First-principles data

## BaCuGaP2 in I-4m2
DFT (PBE) results
energy of formation: -0.60 eV per atom

## Cs2PbSnBr4Cl2 in I4/mmm, No. 139
DFT (PBEsol) results
energy of formation: -1.43 eV per atom

## Tl2AlInSe4 in I-42m, No. 121
rev-vdW-DF2 results
energy of formation: -0.66 eV per atom

## delta′-Ti2N in I41/amd
DFT (PBE) results
energy of formation: -1.32 eV per atom
experiment: Ti2N (P42/mnm): formation enthalpy -397.4 kJ/mol (handbook value quoted as experimental)

## CoNiSi2 in Pmm2, No. 25
DFT-LDA results
remark: doubtful: it includes the strain energy of another functional's geometry
energy of formation: -0.56 eV per atom

## PbTl2GeTe2 in R3m, No. 160
PBE+D3(BJ) results
energy of formation: 0.10 eV per atom

## In2GaSb3 in P3m1, No. 156
PET-OMAD-S (machine-learned potential) results
energy of formation: -0.07 eV per atom

## Ti2CSi in Imm2, No. 44
DFT-LDA results
remark: doubtful: it includes the strain energy of another functional's geometry
energy of formation: -0.54 eV per atom

## AgTe2Se in I4/mmm, No. 139
DFT (PBEsol) results
energy of formation: -0.03 eV per atom

## ScHf3 in P63/mmc, No. 194
DFT (PBE) results
energy of formation: -0.01 eV per atom

## TiSn2S6, sheet
rev-vdW-DF2 results
remark: doubtful: it includes the strain energy of another functional's geometry
energy of formation: -0.71 eV per atom

## SnPb3Ge4Si4 in P1
PET-MAD-S 1.6 (machine-learned potential) results
energy of formation: 0.19 eV per atom